Calculated properties

compound  symmetry  method  shear elastic modulus [GPa]  E-modulus [GPa]  Poisson coefficient  mass density [g/cm³]  bulk modulus −V(∂P/∂V) [GPa]  universal anisotropy index (5G_V/G_R + K_V/K_R − 6)  expt.
orthorhombic Al4DyNi  Cmcm  r2SCAN  66.6  164  0.23  5.37  101  0.34  -
tetragonal Ga2Pd7Sn  I4/mmm  r2SCAN  46.0  125  0.36  10.3  154  0.23  -
tetragonal HfZnZr2  P4/mmm  r2SCAN  43.6  115  0.31  8.51  103  2.1  -
Sr2La2MgRu3O12  P1  r2SCAN  77.3  201  0.30  6.59  169  0.18  -
tetragonal Hf4ZnZr  P4/mmm  r2SCAN  48.0  125  0.30  11.4  104  1.1  -
La2NiIr2  Immm  r2SCAN  23.9  67.1  0.40  11.4  116  2.9  -
trigonal Cl9Fe2K3  P-3m1  r²SCAN+U+rVV10  13.7  35.0  0.28  2.66  26.4  0.53  -
Ni3Pb2Se2 shandite  -  r2SCAN  24.6  65.7  0.33  9.39  65.8  0.83  -
cubic Cu3S4Sn  P-43m  r2SCAN  29.4  78.8  0.34  4.73  80.9  0.99  Cu3S4Sn (kuramite, I-42m): density 4.56 g/cm³
orthorhombic La2O4SeSi  Pbcm  r2SCAN  49.6  128  0.29  5.74  104  0.15  density 5.813 g/cm³ (orthorhombic, single crystal, 111 K, calculated from X-ray cell)
orthorhombic OSnSrTe  Pnma  r²SCAN+rVV10  20.5  50.6  0.24  5.63  28.9  2.8  -
tetragonal In3Mg12Rh  P4/mmm  r2SCAN  20.7  54.5  0.32  3.66  49.6  1.0  -
tetragonal Ag4Al2ScTi  P4/mmm  r2SCAN  34.9  95.2  0.36  7.06  115  6.7  -
orthorhombic Cu3Mn2Pt3  Pmmm  r2SCAN  73.7  195  0.32  13.4  180  0.77  -
KAlF4  P4/mmm  r2SCAN  21.9  59.2  0.35  2.92  64.9  17  -
Sr3UO6  P21/c  r2SCAN  45.1  118  0.31  6.13  101  0.24  -
rhombohedral As3GeSc8Te4  R-3m  r2SCAN  51.1  125  0.23  5.26  77.0  0.43  -
Ba2Ru3O10  C2/m  r2SCAN  23.0  61.6  0.34  5.74  50.4  11  -
cubic AgBiMg  F-43m  r²SCAN+rVV10  18.7  50.9  0.36  7.73  60.7  1.3  -
rhombohedral O2ScY  R-3m  r2SCAN  57.3  149  0.30  4.12  120  0.40  -
orthorhombic CaIr2La3  Ibam  r2SCAN  12.6  35.4  0.40  7.76  61.7  8.9  -
hexagonal CuGeTb  P6_3mc  r2SCAN  51.0  128  0.26  8.56  75.0  2.4  -
calcite-type AlBO3  -  r2SCAN  153  375  0.22  3.60  221  0.45  bulk modulus 207.2 GPa (synchrotron powder XRD in a diamond anvil cell at room temperature)
tetragonal BaCo2Ge2  I4/mmm  r2SCAN  35.9  89.2  0.24  6.59  57.6  1.1  -